Compound  Space group  System  experiment  Functional  Remark  Result
InSb₂Se₄Br  C2/m, monoclinic  -  -  DFT (LDA)  doubtful: it includes the strain energy of another functional's geometry  enthalpy of formation -0.50 eV per atom
Zr2SnSiO8  I-4m2  (100) surface, 10.2 Å film  -  DFT-r2SCAN  -  electron affinity 4.12 eV
PbSi₃C₃Sn  -  two-dimensional crystal  -  DFT-PBEsol  doubtful  DOS within ~0.4 eV of E_F 0.213 states/eV per atom
cadmium mercury zinc selenide Cd₂HgZnSe₄  P1, triclinic  Cu substitutional on Hg, 1 out of 4  -  DFT-HSE06  -  theoretical maximum gap around the Fermi energy 0.806 eV; theoretical E_gap (HOMO-LUMO) 0.000 eV; total spin magnetic moment of the cell 0.998 μ_B; max. atomic spin moment m_s 0.188 μ_B
(110)-oriented β-nickel monoaluminide surface  -  slab thickness = 14.2 Å  -  DFT-PBEsol  -  surface energy γ 1.84 J m-2
Al3In3Ga2P6As2  P1  -  -  PET-OMat-S (machine-learned potential)  -  bulk elastic modulus 67 GPa
BiSb3Te6  Pm  -  -  PBE+D3(BJ)  -  lattice parameter along the a axis 7.455 Å; cell length b 4.299 Å; lattice constant c 10.30 Å; density 6.945 g/cm3; average nearest-neighbor distance ⟨d_NN⟩ 3.030 Å; conventional unit cell angle β 104.0 deg
ZrTa2C3  C2/m  -  -  LAK  -  DOS within ~0.4 eV of E_F 0.268 states/eV per atom
(112̄0)-oriented ferroelectric lithium tantalate surface  -  slab thickness = 7.8 Å  -  DFT-PBE  -  average nearest-neighbor distance ⟨d_NN⟩ 1.906 Å; extent of the slab's atomic coordinates along the surface normal 7.929 Å; shortest interatomic contact 1.796 Å
scandium yttrium oxide ScYO₃  C2/m, monoclinic  -  -  SevenNet-l3i5 (machine-learned potential)  -  average volume per atom 13.9 A^3/atom
ordered Sn₀.₄Ge₀.₂Si₀.₄  Imm2, orthorhombic  -  -  r2SCAN+SOC  -  DOS within ~0.4 eV of E_F 0.076 states/eV per atom
(110)-oriented LaOBiTe₂ surface  P4/nmm, tetragonal  slab thickness = 6.4 Å  -  DFT-r2SCAN  -  surface energy γ 0.56 J m-2
Bi₂Te₂Se  R3̄m, rhombohedral  two-dimensional crystal, 1L  -  PBE+D3(BJ)  -  energy of cleavage 0.44 J m-2
Ga2AlInO6  R3  -  -  LAK  -  theoretical maximum gap around the Fermi energy 3.671 eV; theoretical E_gap (HOMO-LUMO) 3.671 eV
ordered W₀.₂₅Mo₀.₇₅S₂  Cm, monoclinic  -  -  PBE+D3(BJ)  -  theoretical energy band gap 0.78 eV
(112̄0)-oriented magnesium silicon nitride surface  P3m1, trigonal  slab thickness = 9.3 Å  bulk MgSiN2 (Pna21): band gap 5.6 eV (X-ray emission and absorption)  DFT-PBE  -  theoretical energy band gap 1.77 eV
strontium cadmium zinc arsenide SrCdZnAs₂  P3m1, trigonal  -  -  PBE+D3(BJ)  -  theoretical E_gap (HOMO-LUMO) 0.191 eV
ordered K₂Se₀.₅S₀.₅  P4/mmm, tetragonal  -  -  DFT-PBE  -  average volume per atom 36.7 A^3/atom
(001)-oriented fcc strontium surface  -  slab thickness = 12.0 Å  Sr (fcc, Fm-3m): work function 2.74 eV (photoelectric)  DFT-HSE06  doubtful: the k-mesh, or the interpolation on it, may be too coarse  E_vac − E_F 2.56 eV
intermetallic ZrMo₂  I4₁/amd, tetragonal  -0.8% biaxial strain in the (001) plane  -  rev-vdW-DF2  -  DOS within ~0.4 eV of E_F 0.625 states/eV per atom
TaV4  C2/m  (110) surface, 4.1 Å film  -  DFT-PBEsol  doubtful: it includes the strain energy of another functional's geometry  surface energy γ 2.81 J m-2
SiSSe  P1, triclinic  P substitutional on Se (site 1 of 4), with 25% phosphorus  -  DFT-PBEsol  -  lattice parameter along the a axis 5.836 Å; cell length b 6.046 Å; lattice constant c 7.826 Å; mean dopant-site bond length (CN = 2) 2.243 Å; relative change in volume per atom -3.768 %
(010)-oriented CdSb-type zinc monoantimonide surface  -  slab thickness = 7.7 Å  -  DFT-PBE  -  electron affinity 3.88 eV
tetragonal BaFe2As2  I4/mmm  (101) surface, 3.7 Å film  BaFe2As2 (122-type iron arsenide, I4/mmm): work function 1.8 eV ((001) face, photoemission spectroscopy)  DFT-PBEsol  -  E_vac − E_F 4.17 eV
iron cobalt oxide FeCoO₂  P4/mmm, tetragonal  (110) surface, slab thickness = 8.5 Å  -  DFT-PBEsol  not the ground state  spin polarization P close to the Fermi level -84.30 %; max. atomic spin moment m_s 3.681 μ_B
ordered K₂Se₁.₅S₁.₅  P1, triclinic  -  -  PET-MAD-S 1.6 (machine-learned potential)  -  enthalpy of formation -0.96 eV per atom
(111)-oriented AuCu3-type LaBi₃ surface  -  slab thickness = 8.7 Å  -  LDA (VWN)  -  DOS within ~0.2 eV of E_F 0.566 states/eV per atom
(112̄0)-oriented Sn₂Si₃C₄Ge surface  P3m1, trigonal  slab thickness = 6.9 Å  -  PET-OMAD-S (machine-learned potential)  -  surface energy γ 1.29 J m-2
Pd3Ru  P63/mmc  neutral B interstitial, 24-atom cell, Ru-rich  -  revTPSS  doubtful: it includes the strain energy of another functional's geometry  formation enthalpy -0.29 eV
PdNiGeSi  P2₁, monoclinic  -  -  DFT-r2SCAN  -  average volume per atom 14.2 A^3/atom
(112̄0)-oriented GeSiCSn surface  P3m1, trigonal  slab thickness = 3.7 Å  -  RPBE  doubtful: it includes the strain energy of another functional's geometry  surface energy γ 0.61 J m-2
(010)-oriented intermetallic CoNiRu surface  Imm2, orthorhombic  slab thickness = 8.8 Å  -  DFT (LDA)  -  DOS within ~0.2 eV of E_F 1.642 states/eV per atom